Calculated properties

(010)-oriented SiO₂ surface in Cc, thickness t = 4.4 Å by PBE+D3(BJ) (remark: doubtful: it includes the strain energy of another functional's geometry) → E_surf 0.62 J m⁻²; vs measured: SiO2 (phase not stated): mean surface energy = 0.307 J/m² (silica)
ScYAl2N4 in P3m1 by PBE → mean atomic volume 13.4 Å^3/atom
ε-FeSi-type NiSi, silicon-site indium, dopant: In, 25% by PBE → a-axis lattice constant 4.683 angstrom, average of the 7 shortest interatomic distances from the doping site 2.612 angstrom, relative change in volume per atom 11.00 %
(100)-oriented Ag₂InN₂I surface in I4̄m2, thickness t = 8.5 Å by PBEsol → electronic density of states near the Fermi level (within about 0.2 eV) 0.452 states/eV per atom
rutile SnO₂ by PBE → mean atomic volume 12.6 Å^3/atom; vs measured: volume = 11.91 Å³/atom (diffraction)
SnPbSi₂S₆ in R3 by WC → CBM effective mass 0.71 m₀
Cd2SSe in P3m1, (11-20) surface, 8.4 Å film by MS2 → CBM depth below vacuum 4.12 eV
CaHfAs2 in R-3m, neutral Hf vacancy, under -0.5% of biaxial strain in the (0001) plane ({111} on the underlying cubic axes), 28-atom cell, from the pure elements by PBE → defect formation energy 5.43 eV
Sn₄SSe₇ in Pm, two-dimensional (2D) nanosheet, 1 layer thick by PET-OMAD-S+D3(BJ) (machine-learned potential) → ΔHf -0.25 eV per atom
(100)-oriented Nb₂AsP surface in Pmm2, thickness t = 8.4 Å by PBEsol → WF 4.65 eV
(010)-oriented PtNiSi₂ surface in Pmc2₁, thickness t = 11.7 Å by PET-MAD-S 1.6 (machine-learned potential) → E_surf 2.28 J m⁻²
WMoO₆ in Pmc2₁, two-dimensional (2D) nanosheet, 1 layer thick by rev-vdW-DF2 → CBM effective mass 0.50 m₀
Hf2GeSiTe2 in P-4m2, V substituting for Hf, 1 in 8 by PBE (remark: doubtful: it includes the strain energy of another functional's geometry) → energy of substitution 1.62 eV
(111)-oriented IrSn₂ surface in Fm3̄m, thickness t = 7.3 Å by PBEsol → E_surf 0.82 J m⁻²
AgCrTe2 in P-3m1, (11-20) surface, 4.2 Å film by AM05 → magnetic moment 0.75 μB/atom
polar orthorhombic ZrO₂, neutral hydrogen in an interstitial position, in the oxygen-rich limit, using a cell of 24 atoms by r2SCAN (remark: doubtful: it includes the strain energy of another functional's geometry) → defect formation energy 2.62 eV
(100)-oriented α-MoSi₂ surface, thickness t = 8.0 Å by SevenNet-l3i5 (machine-learned potential) → E_surf 2.21 J m⁻²
(0001)-oriented Ti₃AgS₃ surface in P6₃/mmc, thickness t = 4.5 Å by SevenNet-0 (machine-learned potential) → E_surf 0.51 J m⁻²
YSc₂N₃ in P3̄m1 by PET-OMat-S (machine-learned potential) → ΔHf -1.86 eV per atom
thiospinel CuTi₂S₄ by PBE → Γ-point frequency of the computational cell's topmost phonon branch 392.3 1/cm
NbSe₂ in P6₃/mmc by PBEsol → electronic density of states near the Fermi level (within about 0.2 eV) 0.833 states/eV per atom
Cs2LiVS4 in Fddd, (100) surface, 5.8 Å film by PBE → E_surf 0.80 J m⁻²
ScNbInC in P6₃mc, neutral niobium-on-indium antisite defect, 32-atom supercell, referenced to the pure elements by LDA (remark: doubtful: it includes the strain energy of another functional's geometry) → defect formation energy 2.24 eV
CrOCl in Pmmn, neutral oxygen vacancy defect, 24-atom supercell, referenced to the pure elements by rev-vdW-DF2 → defect formation energy 4.98 eV